Simulation summary

ZrSrSb2 (space group R-3m, No. 166)
functional: r2SCAN
unit-cell parameter a: 4.307 Å
unit-cell edge length c: 22.77 Å
ρ: 5.753 g/cc
average nearest-neighbor distance ⟨dNN⟩: 3.053 Å

Ni2In3 (space group P-3m1)
functional: r2SCAN
unit-cell parameter a: 4.378 Å
unit-cell edge length c: 5.316 Å
ρ: 8.692 g/cc
average nearest-neighbor distance ⟨dNN⟩: 2.632 Å
distance from indium to the closest atom in its first coordination shell: 2.631 Å
maximum first-shell In–neighbour separation r_max: 3.149 Å
lab value: a = 4.387, c = 5.295 Å (δ', D5_13)

TiIrCuAl5 (space group P3m1)
functional: r2SCAN
unit-cell parameter a: 4.200 Å
unit-cell edge length c: 8.032 Å
ρ: 5.936 g/cc
average nearest-neighbor distance ⟨dNN⟩: 2.532 Å
distance from iridium to the closest atom in its first coordination shell: 2.474 Å
maximum first-shell Ir–neighbour separation r_max: 2.864 Å

cubic GeTe (space group Fm-3m), at 4 GPa
functional: r2SCAN
unit-cell parameter a: 5.846 Å
ρ: 6.655 g/cc
average nearest-neighbor distance ⟨dNN⟩: 2.923 Å
distance from germanium to the closest atom in its first coordination shell: 2.923 Å
maximum first-shell Ge–neighbour separation r_max: 2.923 Å
volume change: -6.301 %
lab value: GeTe (β, cubic, Fm-3m) at ambient pressure: density 6.19 g/cm³; GeTe (β, rock-salt, Fm-3m) at ambient pressure: a = 6.01 Å (high-temperature phase, stable above 630-700 K)

ReMoW2Se8 (space group Imm2, No. 44), +2% equibiaxial strain in (010)
functional: r2SCAN+D3(BJ)
unit-cell parameter a: 3.349 Å
b-axis lattice constant: 25.79 Å
unit-cell edge length c: 5.844 Å
ρ: 8.433 g/cc
average nearest-neighbor distance ⟨dNN⟩: 2.524 Å
distance from selenium to the closest atom in its first coordination shell: 2.486 Å

TiSe5 (space group Cmcm), +1.2% biaxial strain in the (010) plane
functional: r2SCAN+D3(BJ)
unit-cell parameter a: 3.605 Å
b-axis lattice constant: 13.35 Å
unit-cell edge length c: 12.28 Å
ρ: 4.978 g/cc
average nearest-neighbor distance ⟨dNN⟩: 2.496 Å
distance from titanium to the closest atom in its first coordination shell: 2.625 Å

Cu9PtAg2Ni3 (space group Cm, No. 8)
functional: PBEsol
unit-cell parameter a: 4.534 Å
b-axis lattice constant: 7.858 Å
unit-cell edge length c: 10.43 Å
ρ: 10.47 g/cc
average nearest-neighbor distance ⟨dNN⟩: 2.503 Å
conventional unit-cell parameter β: 98.29 deg

Mn2Ag2AsS6 (space group C2/m), C2/m order with 67% unlike pairs
functional: PBEsol
remark: not the ground state
unit-cell parameter a: 5.943 Å
b-axis lattice constant: 10.03 Å
unit-cell edge length c: 7.155 Å
ρ: 4.692 g/cc
average nearest-neighbor distance ⟨dNN⟩: 2.291 Å

CoPd7Pt (space group Imm2), no spin
functional: PBEsol
unit-cell parameter a: 3.833 Å
b-axis lattice constant: 8.143 Å
unit-cell edge length c: 8.140 Å
ρ: 13.06 g/cc
average nearest-neighbor distance ⟨dNN⟩: 2.664 Å

Bi2CF2 (space group P-3m1, No. 164)
functional: r2SCAN+rVV10
unit-cell parameter a: 3.762 Å
unit-cell edge length c: 6.791 Å
ρ: 9.334 g/cc
average nearest-neighbor distance ⟨dNN⟩: 2.488 Å

Ga2PtPdLa2N2 (space group P21/m, No. 11)
functional: r2SCAN
unit-cell parameter a: 7.908 Å
b-axis lattice constant: 3.959 Å
unit-cell edge length c: 9.006 Å
ρ: 8.797 g/cc
average nearest-neighbor distance ⟨dNN⟩: 2.178 Å
conventional unit-cell parameter β: 90.06 deg

mitrofanovite Pt3Te4, at 1 GPa
functional: r2SCAN
unit-cell parameter a: 4.000 Å
unit-cell edge length c: 36.19 Å
ρ: 10.88 g/cc
average nearest-neighbor distance ⟨dNN⟩: 2.644 Å
distance from platinum to the closest atom in its first coordination shell: 2.609 Å
maximum first-shell Pt–neighbour separation r_max: 2.738 Å
lab value: Pt3Te4 (R-3m) at ambient pressure: a = 3.988, c = 35.39 Å (diffraction)

AgC2N3 (space group Pnma, No. 62), +1.5% equibiaxial strain in (001)
functional: r2SCAN
unit-cell parameter a: 16.29 Å
b-axis lattice constant: 3.560 Å
unit-cell edge length c: 6.099 Å
ρ: 3.267 g/cc
average nearest-neighbor distance ⟨dNN⟩: 1.340 Å
distance from silver to the closest atom in its first coordination shell: 2.072 Å
lab value: AgC2N3 (Pnma): a = 16.133, b = 3.612, c = 5.983 Å (diffraction, on the paper's own axes)

ZnAg3YLa (space group Cm, No. 8), -2% equibiaxial strain in (100)
functional: r2SCAN
unit-cell parameter a: 10.78 Å
b-axis lattice constant: 4.567 Å
unit-cell edge length c: 7.042 Å
ρ: 7.702 g/cc
average nearest-neighbor distance ⟨dNN⟩: 2.835 Å
distance from zinc to the closest atom in its first coordination shell: 2.629 Å

Ga7AlTeSe7 (space group P3m1), +0.5% uniaxial strain along [1-100]
functional: HSE06+D3
unit-cell parameter a: 3.811 Å
unit-cell edge length c: 33.09 Å
ρ: 4.782 g/cc
average nearest-neighbor distance ⟨dNN⟩: 2.468 Å
distance from tellurium to the closest atom in its first coordination shell: 2.593 Å
maximum first-shell Te–neighbour separation r_max: 2.595 Å

Ce3Ni2B2N3 (space group I4/mmm)
functional: r2SCAN
unit-cell parameter a: 3.563 Å
unit-cell edge length c: 20.20 Å
ρ: 7.788 g/cc
average nearest-neighbor distance ⟨dNN⟩: 2.012 Å
distance from nitrogen to the closest atom in its first coordination shell: 1.468 Å
maximum first-shell N–neighbour separation r_max: 2.571 Å
lab value: a = 3.582, c = 20.283 Å (diffraction)

Hg3ZnBeTe5 (space group Pm, No. 6)
functional: HSE06
unit-cell parameter a: 7.716 Å
b-axis lattice constant: 4.449 Å
unit-cell edge length c: 18.46 Å
ρ: 6.958 g/cc
average nearest-neighbor distance ⟨dNN⟩: 2.659 Å
conventional unit-cell parameter β: 98.14 deg

Rh4SmLaSi4 (space group Cmmm, No. 65), +0.5% equibiaxial strain in (010)
functional: PBEsol
unit-cell parameter a: 5.788 Å
b-axis lattice constant: 10.11 Å
unit-cell edge length c: 5.787 Å
ρ: 7.973 g/cc
average nearest-neighbor distance ⟨dNN⟩: 2.549 Å
distance from rhodium to the closest atom in its first coordination shell: 2.394 Å

AuNiSn (space group P-62m), +0.8% biaxial strain in the (11-20) plane
functional: r2SCAN
unit-cell parameter a: 7.415 Å
unit-cell edge length c: 3.228 Å
ρ: 12.26 g/cc
average nearest-neighbor distance ⟨dNN⟩: 2.653 Å
distance from tin to the closest atom in its first coordination shell: 2.595 Å
maximum first-shell Sn–neighbour separation r_max: 3.228 Å

SiBi4Te7 (space group P-3m1, No. 164), at 2 GPa
functional: r2SCAN+rVV10
unit-cell parameter a: 4.288 Å
unit-cell edge length c: 23.75 Å
ρ: 7.715 g/cc
average nearest-neighbor distance ⟨dNN⟩: 3.021 Å
distance from silicon to the closest atom in its first coordination shell: 2.916 Å
maximum first-shell Si–neighbour separation r_max: 2.916 Å

Xe (space group P63/mmc), at 8 GPa
functional: HSE06+D3
unit-cell parameter a: 3.744 Å
unit-cell edge length c: 6.117 Å
ρ: 5.874 g/cc
average nearest-neighbor distance ⟨dNN⟩: 3.744 Å
distance from xenon to the closest atom in its first coordination shell: 3.744 Å
maximum first-shell Xe–neighbour separation r_max: 3.745 Å
lab value: Xe (P63/mmc): a = 4.34 Å (film, 26 K); Xe (fcc, Fm-3m) at ambient pressure: density 3.78 g/cm³ (4 K)

SiSe2 (space group Ibam, No. 72), -0.75% strain applied along the [100] axis
functional: HSE06+D3
unit-cell parameter a: 5.840 Å
b-axis lattice constant: 10.49 Å
unit-cell edge length c: 5.852 Å
ρ: 3.446 g/cc
average nearest-neighbor distance ⟨dNN⟩: 2.275 Å
distance from silicon to the closest atom in its first coordination shell: 2.275 Å
lab value: SiSe2 (Ibam): a = 6.003 Å (quoted from Pearson's Handbook, on the paper's own axes); unstrained SiSe2 (Ibam): density 3.65 g/cm³

InGa4Al2Sb7 (space group R3m), -4.5% biaxial strain in the (0001) plane
functional: r2SCAN
unit-cell parameter a: 4.194 Å
unit-cell edge length c: 77.08 Å
ρ: 5.515 g/cc
average nearest-neighbor distance ⟨dNN⟩: 2.615 Å
distance from indium to the closest atom in its first coordination shell: 2.712 Å
maximum first-shell In–neighbour separation r_max: 2.807 Å

Al2CuCoRu2Ti2 (space group P-4m2, No. 115), ordered, space group P-4m2, 100% unlike pairs
functional: r2SCAN
unit-cell parameter a: 4.216 Å
unit-cell edge length c: 5.992 Å
ρ: 7.397 g/cc
average nearest-neighbor distance ⟨dNN⟩: 2.577 Å

Nb2WS6 (space group P-6m2, No. 187)
functional: r2SCAN+D3(BJ)
unit-cell parameter a: 3.274 Å
unit-cell edge length c: 18.71 Å
ρ: 5.374 g/cc
average nearest-neighbor distance ⟨dNN⟩: 2.446 Å
distance from sulfur to the closest atom in its first coordination shell: 2.428 Å
maximum first-shell S–neighbour separation r_max: 2.460 Å

SbNSe (space group P21/c, No. 14), +2% equibiaxial strain in (001)
functional: rev-vdW-DF2
unit-cell parameter a: 8.875 Å
b-axis lattice constant: 4.806 Å
unit-cell edge length c: 9.080 Å
ρ: 3.729 g/cc
average nearest-neighbor distance ⟨dNN⟩: 2.095 Å
distance from nitrogen to the closest atom in its first coordination shell: 1.113 Å

γ-MnS
functional: PBEsol
remark: not the ground state
unit-cell parameter a: 3.936 Å
unit-cell edge length c: 6.337 Å
ρ: 3.398 g/cc
average nearest-neighbor distance ⟨dNN⟩: 2.397 Å
distance from sulfur to the closest atom in its first coordination shell: 2.397 Å
maximum first-shell S–neighbour separation r_max: 2.405 Å
lab value: a = 3.976, c = 6.432 Å (wurtzite, red form), density 3.248 g/cm³ (wurtzite)

Zn3Au2Sc2 (space group C2/m, No. 12), -1.2% equibiaxial strain in (100)
functional: r2SCAN
unit-cell parameter a: 9.609 Å
b-axis lattice constant: 4.291 Å
unit-cell edge length c: 6.300 Å
ρ: 9.249 g/cc
average nearest-neighbor distance ⟨dNN⟩: 2.620 Å
distance from zinc to the closest atom in its first coordination shell: 2.450 Å

CaPt4Ag (space group F-43m)
functional: PBEsol
unit-cell parameter a: 7.484 Å
ρ: 14.71 g/cc
average nearest-neighbor distance ⟨dNN⟩: 2.796 Å

NbO2 (space group I41/amd, No. 141)
functional: r2SCAN
unit-cell parameter a: 4.013 Å
unit-cell edge length c: 8.805 Å
ρ: 5.852 g/cc
average nearest-neighbor distance ⟨dNN⟩: 2.007 Å
distance from niobium to the closest atom in its first coordination shell: 2.007 Å
maximum first-shell Nb–neighbour separation r_max: 2.152 Å
lab value: NbO2 (I41/a): density 5.9 g/cm³ (single crystal, 293 K)

In8Cd (space group I4/mmm, No. 139), at 2 GPa
functional: r2SCAN
unit-cell parameter a: 9.951 Å
unit-cell edge length c: 4.500 Å
ρ: 7.684 g/cc
average nearest-neighbor distance ⟨dNN⟩: 3.233 Å
average distance from the Cd site to its 12 nearest neighbors: 3.251 Å

Pt3TiTeSe7 (space group Cm)
functional: r2SCAN+D3(BJ)
unit-cell parameter a: 11.62 Å
b-axis lattice constant: 7.389 Å
unit-cell edge length c: 8.437 Å
ρ: 8.047 g/cc
average nearest-neighbor distance ⟨dNN⟩: 2.496 Å
conventional unit-cell parameter β: 131.5 deg